DFT results

double perovskite Ba$_2$O$_6$SbY | DFT-PBEsol | cell volume per atom 14.8 A^3/atom
tetragonal Mg$_5$Co intermetallic in P4/mmm, No. 123 | hybrid DFT (HSE06) | cell volume per atom 19.2 A^3/atom
orthorhombic BaZn intermetallic in Cmcm, No. 63 | MS2 | cell volume per atom 34.2 A^3/atom
cubic LiRuPdIn intermetallic in F$\bar{4}$3m, No. 216 | DFT (r2SCAN) | heat of formation -0.13 eV atom⁻¹
trigonal Se$_6$Si$_2$Ti in P$\bar{3}$1m, No. 162 | DFT-PBEsol | C$_{33}$ 113.9 GPa | C$_{44}$ 46.86 GPa | Poisson's ratio ν$_H$ in the Hill approximation 0.294 | aggregate compressional wave velocity V$_P$ 5.164 km/s | aggregate shear-wave velocity V$_S$ 2.791 km/s | Debye temperature from elastic constants 340.9 K
rhombohedral AlInO$_6$TiZn in R3, No. 146 | DFT (r2SCAN) | heat of formation -2.55 eV atom⁻¹
InGaS3 in P21/m | DFT (LDA) (remark: doubtful) | direction-averaged hole mass m$_h$ (harmonic mean) 0.714 mₑ
tetragonal Ta$_2$Ir intermetallic in I4/mmm, No. 139, at the lattice parameters of Zr$_2$Ir | DFT (r2SCAN) (remark: without LO-TO splitting) | highest optical phonon frequency at Γ 130 1/cm
fluorite-type BaBr$_2$ | revPBE0 | computed E$_g$ 6.54 eV
rhombohedral Cd$_6$ZnSe$_7$ (cadmium zinc selenide) in R3m, No. 160 | DFT (r2SCAN) | cell volume per atom 28.0 A^3/atom
Bi2O2Se in I4/mmm, at 10 GPa | DFT (r2SCAN) | C$_{33}$ 187.2 GPa | C$_{44}$ 38.78 GPa | Poisson's ratio ν$_H$ in the Hill approximation 0.324 | aggregate compressional wave velocity V$_P$ 4.428 km/s | aggregate shear-wave velocity V$_S$ 2.259 km/s | Debye temperature from elastic constants 293.2 K; vs expt.: Bi2O2Se (I4/mmm) at ambient pressure: Poisson's ratio 0.36, longitudinal speed of sound 3.541 km/s, transverse speed of sound 1637 m/s
cubic Br$_3$Ca$_3$P in Pm$\bar{3}$m, No. 221 | SCAN+rVV10 | heat of formation -2.14 eV atom⁻¹
CaCuCN in P4/nmm | SCAN | heat of formation -0.39 eV atom⁻¹
2H-CuO$_2$Y in P6$_3$/mmc, No. 194, uniaxial strain ∥ [0001]: +0.8% | MS-B86bl | cell volume per atom 15.7 A^3/atom
TiAg in Pmma, +1.2% biaxial strain in the (010) plane | PET-OMat-S (machine-learned potential) | cell volume per atom 17.3 A^3/atom; vs expt.: unstrained TiAg (P4/mmm): volume 17.17 Å³/atom (diffraction)
VNi2Ag in P4/mmm | r2SCAN+rVV10 | heat of formation 0.05 eV atom⁻¹
tetragonal Li$_2$O$_4$PTl in I$\bar{4}$2m, No. 121, -1.5% uniaxial deformation along [100], cell otherwise fixed | LDA+SOC | minimum optical phonon frequency ω$_{min}$ at the Γ point (imaginary modes negative) 58.45 1/cm
MgTaRh2 in Fm-3m | rev-vdW-DF2 | DOS within ~0.2 eV of E$_F$ 0.777 states/eV per atom | average electron speed at the Fermi level 3.010 10⁵ m/s
orthorhombic Co$_5$Si (cobalt silicide) in Amm2, No. 38 | N12 | DOS within ~0.4 eV of E$_F$ 1.336 states/eV per atom | spin polarisation near the Fermi level -42.88 % | maximum local spin moment 1.211 Bohr magnetons
monoclinic BrCl$_2$F$_6$K$_3$ in C2/m, No. 12 | PET-MAD-S 1.6 (machine-learned potential) | heat of formation -1.86 eV atom⁻¹
NaRa2O6Br in Fm-3m, -1.5% biaxial strain in the (001) plane, other dimensions held | PET-MAD-S 1.6+D3(BJ) (machine-learned potential) (remark: without LO-TO splitting) | highest optical phonon frequency at Γ 696 1/cm
trigonal ordered Rb0.5K2.5P in P3m1, #156, +1.5% biaxial (0001) strain at constant perpendicular cell length | hybrid DFT (HSE06) | computed direct band gap 0.777 eV | E$_{strained}$ − E$_{unstrained}$ 1.938 meV atom⁻¹ | average of the two in-plane principal stresses (tension taken as positive) 0.550 GPa
orthorhombic YPb$_2$ intermetallic in Cmcm, No. 63, under biaxial strain of +0.75% in the (100) plane | DFT-PBEsol | DOS within ~0.2 eV of E$_F$ 0.484 states/eV per atom | E$_{strained}$ − E$_{unstrained}$ 0.869 meV atom⁻¹ | average of the two in-plane principal stresses (tension taken as positive) 0.684 GPa
Ti4TaCo3 in P4/mmm, +1.6% uniaxial strain along [110] | PET-OMat-S (machine-learned potential) | minimum optical phonon frequency ω$_{min}$ at the Γ point (imaginary modes negative) 63.47 1/cm